DFT results

GePbCSn (Pmm2) by DFT-LDA (remark: doubtful: it includes the strain energy of another functional's geometry) -> ΔHf 0.86 eV atom⁻¹
2H-AgCoO2 (P6_3/mmc), +0.75% (0001) biaxial strain by PBE+U -> atomic volume 11.3 A^3/atom
MnFe4Ni11 (Cm), +1.2% (010) biaxial strain by MEAM (force field) -> strain energy per atom 2.278 meV atom⁻¹, average in-plane stress (tensile positive) 2.656 GPa
Au3CuNi2Sn2 (Amm2) by r2SCAN meta-GGA -> theoretical band gap Eg 0.00 eV
CdHgAsI (R3m) by DFT (PBE) -> atomic volume 37.6 A^3/atom
Sn3C2Ge (P3m1), -1.2% biaxial strain in the (0001) plane by revTPSS -> mean density of states in a window of roughly ±0.4 eV centred on EF 0.220 states/eV per atom
AlB3P4 (Imm2) by PET-MAD-S 1.6+D3(BJ) (machine-learned potential) (remark: doubtful: it relaxed to a cell whose proportions differ from the given one's by over 8%; without LO-TO splitting) -> ω_max(Γ) 1049 cm⁻¹
BAl3Sb4 (Pmm2), 1.5 GPa by DFT (PBEsol) -> atomic volume 24.3 A^3/atom
zinc blende SiSn by GFN1-xTB (tight binding) -> transverse sound velocity vt of the polycrystalline aggregate 2.338 km s⁻¹, ΘD (elastic) 258.8 K
gamma-Si3N4 (Fd-3m) by DFT (PBEsol) -> atomic volume 8.3 A^3/atom; vs lab value: Si3N4 (P63/m): volume 10.40 Å³/atom (295 K, diffraction)
2H-WSSe (P6_3mc) by B3PW91 -> theoretical minimum vertical band gap 2.726 eV; vs lab value: WSSe (alloy, P63/mmc): optical gap 1.77 eV (1 layer, micro-photoluminescence peak)
WNb3Se7Te (P3m1), +0.75% (0001) biaxial strain by GFN1-xTB (tight binding) -> atomic volume 17.9 A^3/atom
rock salt CuBr by DFT-LDA -> K0 80 GPa; vs lab value: CuBr (F-43m): bulk modulus 36.6 GPa (powder, high-pressure neutron diffraction)
BN (P-6m2) by HSE06@PBE -> theoretical band gap Eg 5.63 eV; vs lab value: optical gap 6.04 eV (deep-UV cryogenic micro-photoluminescence of the exciton)
Nb2WMo2 (R-3m), (0001) plane strained biaxially by -3%, remaining dimensions unchanged by r2SCAN meta-GGA (remark: doubtful) -> strain energy per atom 54.91 meV atom⁻¹
Cr2F3Cl3, sheet, +2.4% uniaxial strain in its plane, at right angles to a shortest lattice vector, other dimensions held by MACE-MPA-0 (machine-learned potential) -> strain energy per atom 3.343 meV atom⁻¹, in-plane uniaxial stress (+ tensile, − compressive) 1.185 N/m
Pb2SnTiO6 (Pmm2) by DFT (PBE) (remark: doubtful) -> harmonic mean of the directional hole effective masses 0.696 m₀
HfPt5 (F-43m), at 10 GPa by DFT (PBE) -> mean density of states in a window of roughly ±0.2 eV centred on EF 0.523 states/eV per atom
Ta2TiC3 (I4/mmm) by PET-OMat-S (machine-learned potential) -> atomic volume 10.9 A^3/atom
W2Zr2S3Se5 (P3m1) by vdW-DF-cx -> atomic volume 21.5 A^3/atom
Fe3CoMn3 (Cm), -0.5% biaxial strain in the (100) plane by DFT (PBEsol) (remark: doubtful) -> cell parameter a 7.693 Å, unit-cell edge length b 3.418 Å, c 5.367 Å, density 9.294 g/cc, average nearest-neighbor distance ⟨dNN⟩ 2.394 Å, shortest Mn–X distance (X in the first shell) 2.385 Å
chalcopyrite InGaP2, -1.5% (001) biaxial strain by HSE06@PBE -> theoretical minimum vertical band gap 2.018 eV; vs lab value: unstrained Ga0.5In0.5P (alloy, F-43m): band gap 1.9 eV (298 K, direct, disordered, lattice-matched to GaAs, spectroscopic ellipsometry)
LiPtF6 (R-3) by vdW-DF-cx -> atomic volume 12.3 A^3/atom
FeCo2Pd (P4mm) by r2SCAN meta-GGA -> net spin moment 1.74 μB/atom